First-principles data

hexagonal Ag$_{3}$Sb (P$\bar{6}$m2), +2% (0001) biaxial strain; AM05; cell volume per atom 19.6 A^3/atom [experimental value: unstrained Ag3Sb (Pmm2): volume = 18.93 Å³/atom (diffraction)]
cubic MgCdAl$_{4}$O$_{8}$ (F$\bar{4}$3m); HSE06@PBE; calculated energy band gap 5.29 eV
rock salt PbSe (Fm$\bar{3}$m); revTPSS; ν (Hill average) 0.272; v$_{L}$ (polycrystal) 3.323 km s⁻¹; transverse elastic wave velocity in the polycrystal 1.861 km s⁻¹; Debye temperature from elastic constants 200.7 K [experimental value: Poisson's ratio = 0.291 (isotropic average of measured elastic constants), longitudinal speed of sound = 3220 m/s (NaCl type), transverse speed of sound = 1.75 km/s (300 K, ultrasonic pulse-echo), Debye temperature = 144 K]
orthorhombic WMo$_{3}$S$_{6}$Se$_{2}$ (Pmm2); r2SCAN+D3(BJ); formation energy -0.96 eV per atom
orthorhombic CrTaO$_{2}$S$_{2}$ (Cmmm); LAK; N(E) within ~0.2 eV of E$_{F}$ 0.204 states/eV per atom; spin polarization near the Fermi level 40.37 %; highest spin magnetic moment among all atomic sites 2.793 μB
SnReSe4 (P2/m), at 1 GPa; rev-vdW-DF2; calculated energy band gap 0.00 eV
monoclinic HfTiCl$_{8}$ (P2), uniaxial strain ∥ [001]: -1.5%; optB88-vdW; strain energy per atom 0.339 meV per atom; uniaxial stress (tension positive) -0.292 GPa
orthorhombic Mn$_{5}$FeSn$_{2}$ (Amm2), (010) in-plane biaxial strain of +2.4%, no out-of-plane cell relaxation; DFT (LDA); net magnetic moment μ 1.74 Bohr magnetons per atom